Crystal & Symmetry & Case & Functional & Result & measured \\
\hline
Ag2ZnGeSe4 & I-4 & - & r²SCAN & lattice constant a 6.006 Å; lattice constant c 11.01 Å; density 5.599 g/cm³; mean distance to the nearest neighbour 2.460 Å; mean distance from Ag to its 4 nearest neighbours 2.652 Å & - \\
TlCdFBr2 & P21/m & -1% biaxial strain in the (001) plane & r2SCAN+rVV10 & lattice constant a 7.854 Å; lattice constant b 4.001 Å; lattice constant c 8.901 Å; density 6.206 g/cm³; mean distance to the nearest neighbour 2.500 Å; shortest distance from Br to its first shell of neighbours 2.712 Å & - \\
KLaTl2I6 & R3 & - & r²SCAN & lattice constant a 8.724 Å; lattice constant c 22.47 Å; density 4.534 g/cm³; mean distance to the nearest neighbour 3.280 Å & - \\
In2Ga2NSb3 & Cm & at 3 GPa & r²SCAN & lattice constant a 13.62 Å; lattice constant b 4.146 Å; lattice constant c 7.232 Å; density 6.201 g/cm³; mean distance to the nearest neighbour 2.330 Å; mean distance from the N site to its 4 nearest neighbours 2.182 Å & - \\
RhPdZnAl & P4mm & at 12 GPa & r²SCAN & lattice constant a 2.966 Å; lattice constant c 5.840 Å; density 9.754 g/cm³; mean distance to the nearest neighbour 2.536 Å; shortest distance from Zn to its first shell of neighbours 2.562 Å; longest distance from Zn to its first shell of neighbours 2.999 Å & - \\
MoRuAu & I4mm & - & r²SCAN & lattice constant a 3.279 Å; lattice constant c 8.759 Å; density 13.89 g/cm³; mean distance to the nearest neighbour 2.653 Å & - \\
Al2BP3 & P3m1 & - & r²SCAN & lattice constant a 3.653 Å; lattice constant c 9.123 Å; density 2.483 g/cm³; mean distance to the nearest neighbour 2.172 Å; shortest distance from P to its first shell of neighbours 1.972 Å; longest distance from P to its first shell of neighbours 2.366 Å & - \\
SrIrZnCd & Cm & - & r²SCAN & lattice constant a 7.931 Å; lattice constant b 4.604 Å; lattice constant c 5.948 Å; density 7.801 g/cm³; mean distance to the nearest neighbour 2.746 Å; mean distance from Zn to its 6 nearest neighbours 2.734 Å & - \\
stannite Cu2ZnSnS4 & - & - & r²SCAN & lattice constant a 5.404 Å; lattice constant c 10.85 Å; density 4.604 g/cm³; mean distance to the nearest neighbour 2.320 Å; mean distance from Cu to its 4 nearest neighbours 2.296 Å & a = 5.434, c = 10.856 Å (single crystal, single-crystal diffraction), density = 4.567 g/cm³ (kesterite, powder, X-ray density, X-ray diffraction) \\
BC8 Si & - & - & r²SCAN & lattice constant a 6.643 Å; density 2.545 g/cm³; mean distance to the nearest neighbour 2.317 Å; shortest distance from Si to its first shell of neighbours 2.317 Å; longest distance from Si to its first shell of neighbours 2.393 Å & a = 6.636 Å (Si(III), cI16, metastable phase made under pressure), density = 2.559 g/cm³ (Si-III (gamma), cubic, metastable, after pressure release) \\
Fe6AlGaSi4 & I4/mmm & - & r²SCAN & lattice constant a 3.895 Å; lattice constant c 16.72 Å; density 7.122 g/cm³; mean distance to the nearest neighbour 2.362 Å; shortest distance from Ga to its first shell of neighbours 2.467 Å; longest distance from Ga to its first shell of neighbours 2.802 Å & - \\
Rb2MgHgF6 & Fm-3m & - & r²SCAN & lattice constant a 8.563 Å; density 5.393 g/cm³; mean distance to the nearest neighbour 2.224 Å & - \\
InAl3P2As2 & R3m & - & r²SCAN & lattice constant a 4.019 Å; lattice constant c 39.38 Å; density 3.685 g/cm³; mean distance to the nearest neighbour 2.415 Å; shortest distance from P to its first shell of neighbours 2.355 Å; longest distance from P to its first shell of neighbours 2.507 Å & - \\
Co2NiCu3Sn6 & R-3 & at 16 GPa & r²SCAN & lattice constant a 6.690 Å; lattice constant c 14.65 Å; density 9.471 g/cm³; mean distance to the nearest neighbour 2.468 Å; shortest distance from Sn to its first shell of neighbours 2.497 Å; longest distance from Sn to its first shell of neighbours 2.590 Å & - \\
ScZn3 & Fm-3m & - & r²SCAN & lattice constant a 6.302 Å; density 6.398 g/cm³; mean distance to the nearest neighbour 2.729 Å & - \\
CaCuAs & P4/nmm & - & r²SCAN & lattice constant a 4.160 Å; lattice constant c 6.722 Å; density 5.098 g/cm³; mean distance to the nearest neighbour 2.705 Å; mean distance from As to its 4 nearest neighbours 2.567 Å & - \\
Na3In3SeS5 & P31m & at 2 GPa & HSE & lattice constant a 6.556 Å; lattice constant c 6.731 Å; density 4.326 g/cm³; mean distance to the nearest neighbour 2.673 Å; shortest distance from Na to its first shell of neighbours 2.825 Å; longest distance from Na to its first shell of neighbours 2.913 Å & - \\
Sr2SnS4 & Ama2 & - & HSE & lattice constant a 10.04 Å; lattice constant b 10.48 Å; lattice constant c 7.292 Å; density 3.655 g/cm³; mean distance to the nearest neighbour 2.543 Å; mean distance from Sr to its 7 nearest neighbours 3.149 Å & a = 9.977, b = 10.311, c = 7.243 Å (powder X-ray diffraction, on the paper's own axes); Sr2SnS4 (orthorhombic): density = 3.66 g/cm³ (alternative orthorhombic cell, X-ray density) \\
CdSiBi2 & I-42d & - & r²SCAN & lattice constant a 6.577 Å; lattice constant c 12.44 Å; density 6.891 g/cm³; mean distance to the nearest neighbour 2.751 Å; shortest distance from Cd to its first shell of neighbours 2.900 Å; longest distance from Cd to its first shell of neighbours 2.900 Å & - \\
Al4N3P & P-43m & at 16 GPa & r²SCAN & lattice constant a 4.523 Å; density 3.248 g/cm³; mean distance to the nearest neighbour 1.935 Å; shortest distance from Al to its first shell of neighbours 1.905 Å; longest distance from Al to its first shell of neighbours 2.142 Å; change in volume -7.993 % & - \\
Si5C & P-6m2 & -2% uniaxial strain along [1-100] & r²SCAN & lattice constant a 3.529 Å; lattice constant c 18.12 Å; density 2.557 g/cm³; mean distance to the nearest neighbour 2.117 Å; shortest distance from C to its first shell of neighbours 1.923 Å; longest distance from C to its first shell of neighbours 2.141 Å & - \\
BeSe & P4/nmm & - & HSE06+D3 & lattice constant a 3.602 Å; lattice constant c 5.757 Å; density 3.913 g/cm³; mean distance to the nearest neighbour 2.243 Å; mean distance from Se to its 4 nearest neighbours 2.243 Å & BeSe (sphalerite, F-43m): density = 4.315 g/cm³ \\
Cu2InAlSe4 & I-4 & - & HSE & lattice constant a 5.733 Å; lattice constant c 11.38 Å; density 5.193 g/cm³; mean distance to the nearest neighbour 2.444 Å; mean distance from Cu to its 4 nearest neighbours 2.453 Å & - \\
InGaAl2N4 & P-42m & +0.8% biaxial strain in the (110) plane & r²SCAN & lattice constant a 4.566 Å; lattice constant c 4.594 Å; density 5.107 g/cm³; mean distance to the nearest neighbour 1.949 Å; shortest distance from Ga to its first shell of neighbours 1.981 Å; longest distance from Ga to its first shell of neighbours 1.985 Å & - \\
ZrAgZnIn & P4mm & - & r²SCAN & lattice constant a 3.131 Å; lattice constant c 7.669 Å; density 8.375 g/cm³; mean distance to the nearest neighbour 2.826 Å & - \\
HfZrTiS6 & P3m1 & - & r2SCAN+D3(BJ) & lattice constant a 3.577 Å; lattice constant c 17.39 Å; density 4.394 g/cm³; mean distance to the nearest neighbour 2.510 Å & - \\
ThOI2 & Cm & - & r2SCAN+D3(BJ) & lattice constant a 6.987 Å; lattice constant b 4.034 Å; lattice constant c 8.539 Å; density 7.197 g/cm³; mean distance to the nearest neighbour 2.826 Å; mean distance from Th to its 3 nearest neighbours 2.329 Å & - \\
Au2In3Sn & P-4m2 & - & r²SCAN & lattice constant a 4.658 Å; lattice constant c 6.647 Å; density 9.866 g/cm³; mean distance to the nearest neighbour 2.859 Å & - \\
MgZnHgO3 & P2/m & - & r²SCAN & lattice constant a 5.398 Å; lattice constant b 3.122 Å; lattice constant c 8.668 Å; density 7.864 g/cm³; mean distance to the nearest neighbour 2.045 Å; β of the conventional cell 102.0 ° & - \\
orthorhombic ZnGeN2 & Pna21 & -1% uniaxial strain along [100] & r²SCAN & lattice constant a 5.392 Å; lattice constant b 6.448 Å; lattice constant c 5.195 Å; density 6.105 g/cm³; mean distance to the nearest neighbour 1.896 Å; shortest distance from Zn to its first shell of neighbours 2.025 Å & ZnGeN2 (Pna21): a = 5.467, b = 6.446, c = 5.191 Å (powder XRD, on the paper's own axes) \\
CoB & Cmcm & - & r²SCAN & lattice constant a 2.840 Å; lattice constant b 7.123 Å; lattice constant c 3.015 Å; density 7.595 g/cm³; mean distance to the nearest neighbour 1.943 Å; shortest distance from B to its first shell of neighbours 1.834 Å & CoB (Pnma): density = 7.25 g/cm³ (291 K) \\
CsLaSTe & R3m & - & r²SCAN & lattice constant a 4.529 Å; lattice constant c 25.64 Å; density 4.720 g/cm³; mean distance to the nearest neighbour 3.199 Å & - \\